First-principles data

RuPtGa2 in P4/mmm
functional: vdW-DF2
remark: doubtful
mean Fermi velocity: 5.099 10⁵ m/s

Hg1 Se4 Si1 Tl2 in #121, pressure: 1 GPa
functional: GGA-PBEsol
volume: 25.4 Å³/atom

gamma-TiAl, -2% axial strain in the [001] direction
functional: r²SCAN
lowest optical phonon at the zone centre (negative if imaginary): 288.0 cm⁻¹

Bi1 Cu1 S2 in #62, pressure: 4.5 GPa
functional: HSE
theoretical smallest direct gap: 1.563 eV
experimental value: Bi1 Cu1 S2 (Pnma) at ambient pressure: band gap 1.65 eV

Sr2Ir2AlSi in P4mm, -4.5% biaxial strain in the (001) plane
functional: GGA-PBEsol
volume: 22.6 Å³/atom

C3 Si2 Ti1 in #156
functional: PBEsol+DMFT
largest lasting moment of a d shell in the paramagnet: 0.035 μB
largest instantaneous moment of a d shell: 1.464 μB

Ba2LaSbO6 in Fm-3m, on the lattice of Ba2YSbO6
functional: GGA-PBEsol
static permittivity: 29.0
experimental value: unstrained Ba2LaSbO6 (R-3): static permittivity 15.8 (polycrystal, resonant modes of a filled microwave cavity)

Ag1 B1 O4 Zn2 in #121
functional: GGA-PBEsol
energy of formation: -1.50 eV/atom